C6H5N5 (P-1): calculated and measured properties

Volume: expt.: 10.25 Å³/atom (293 K, diffraction) | calculated: r2SCAN+rVV10 9.46 Å³/atom